DFT results

crystal & space group & case & experiment & functional & remark & result \\
\hline
NbSeS & #164 & - & - & r2SCAN+D4 & the magnetic order is undecided & magnetization M 0.28 μB/atom \\
Ni$_7$GeO$_{16}$ & #164 & - & - & r2SCAN+U+rVV10 & - & bulk modulus B$_0$ 85 GPa \\
hcp Zn & P63/mmc & no spin & Zn (P63/mmc): volume 15.21 Å³/atom (diffraction) & r2SCAN & - & cell volume per atom 14.3 A^3/atom \\
Zr$_5$Co$_4$Ni & #123 & - & - & r2SCAN & - & bulk modulus B$_0$ 135 GPa \\
pyrochlore calcium pyroantimonate(110) slab & - & - & - & r2SCAN+rVV10 & may be polar & surface energy σ 1.91 J/m2 \\
CdZn3O4 & I-42m & (110) surface & - & r2SCAN & - & surface energy σ 1.06 J/m2 \\
copper barium tin selenide & #40 & - & - & DD-r2SCANH with spin-orbit coupling & - & minimum direct energy gap less the fundamental gap with the dielectric-dependent hybrid DD-r²SCANH 0.00 eV \\
Bi2Sn2Te5 & P-3m1 & (0001) surface & - & HSE06, as a correction to r2SCAN+rVV10 & - & HSE06 ionization potential of the most stable surface 4.61 eV; HSE06 electron affinity 4.13 eV \\
Mn4Fe2Ga3 & I4/mmm & - & - & r2SCAN & - & shear modulus 44 GPa; Young's modulus of elasticity 115 GPa \\
MgCoAl$_4$(112) slab & #63 & - & - & r2SCAN & - & E$_{vac}$ − E$_F$ 4.08 eV \\
Hg$_2$SiTe$_4$(001) slab & #82 & - & - & r2SCAN+rVV10 & - & surface energy σ 0.33 J/m2 \\
FeNi$_4$Zn$_3$(103) slab & #123 & - & - & r2SCAN & - & surface energy σ 1.88 J/m2 \\
kesterite Cu2ZnSnSe4 & I-4 & - & - & derived from HSE06, and from the study of doping limits (r2SCAN+rVV10, against HSE06's band edges) & - & width of the Fermi-level window between the doping limits 0.50 eV \\
YZrNi2 & P21/m & (001) surface, no spin & - & r2SCAN & - & surface energy σ 1.37 J/m2 \\
half-Heusler ZrPdSn & - & - & - & r2SCAN+rVV10 & - & formation energy from the elements -0.87 eV per atom \\
ilmenite magnesium metastannate & - & - & - & r2SCAN & - & ion-clamped dielectric constant (r²SCAN) 3.57 \\
Sr$_3$Te$_4$ & #12 & - & - & r2SCAN+rVV10 & - & formation energy from the elements -1.52 eV per atom \\
cobalt distannide & #140 & - & - & r2SCAN & - & mass density 9.04 g/cc; energy above the lowest-energy combination of other phases 112 meV per atom; cohesive energy 3.64 eV per atom; DOS(E$_F$) 0.29 per eV per atom \\
InSbSe & #11 & scheme: MBD-FI, parts: layers & - & HSE06+MBD-FI (on r2SCAN+rVV10's structures) & - & exfoliation energy E$_{exf}$ from HSE06 with the MBD-FI dispersion correction 20.4 meV/Å² \\
CuTi$_8$Sn$_7$F$_{48}$ & #139 & - & - & PBE0 & the magnetic order is undecided & magnetization M 0.02 μB/atom \\
Ba2Cu2S3 & C2/m & interstitial Cu & - & the study of a defect (r2SCAN+rVV10, against HSE06's band edges) & - & defect formation enthalpy at mid-gap E$_F$ under the growth conditions most favourable to the defect 0.91 eV; energy to form the interstitial from its elemental reservoir at a mid-gap Fermi level 0.91 eV \\
KAg$_3$Mn(CN)$_6$ & #149 & - & - & r2SCAN & - & highest magnetic moment on any atom 4.22 μ_B; μ$_{0M}$ 0.00 T; ferromagnetic stabilization energy relative to the lowest competing magnetic order -1 meV per magnetic atom \\
RuBe$_7$Ge$_8$As$_{16}$ & #1 & - & - & r2SCAN & - & formation energy from the elements -0.18 eV per atom \\
LiDyO$_2$ & #62 & neutral V$_{O}$ defect & - & r2SCAN & 4f moments left out & net moment change per monovacancy (ΔM$_{vac}$) 0.00 μ_B \\
La$_3$AgSn$_3$(20$\bar{1}$) slab & #12 & - & - & PBEsol & - & surface energy σ 0.69 J/m2 \\
CuBi$_3$ & #166 & - & - & r2SCAN+rVV10 & - & bulk modulus B$_0$ 64 GPa \\
alpha-LiFeO2-type lithium indium oxide & - & - & - & r2SCAN & - & shear modulus 61 GPa; Young's modulus of elasticity 155 GPa \\
MgB$_9$N & #166 & Al$_{i}$ defect & - & a hydrogen-like model (on r2SCAN's band mass) & a hydrogen-like estimate & defect donor level below the conduction band edge 0.03 eV \\
Mg$_{16}$NS$_{15}$(011) slab & #42 & - & - & r2SCAN & may be polar & surface energy σ 0.82 J/m2 \\
Ca3Ga3Si2 & Cmcm & (001) surface & - & r2SCAN & - & surface energy σ 0.81 J/m2 \\
Dy$_2$Re$_2$Si$_2$B(001) slab & #12 & - & - & RPBE & - & ΔE_C (RPBE) 2.26 eV \\
Cs$_{16}$Cu$_{15}$AuSe$_{16}$ & #12 & - & - & HSEsol & - & cell volume per atom 32.6 A^3/atom \\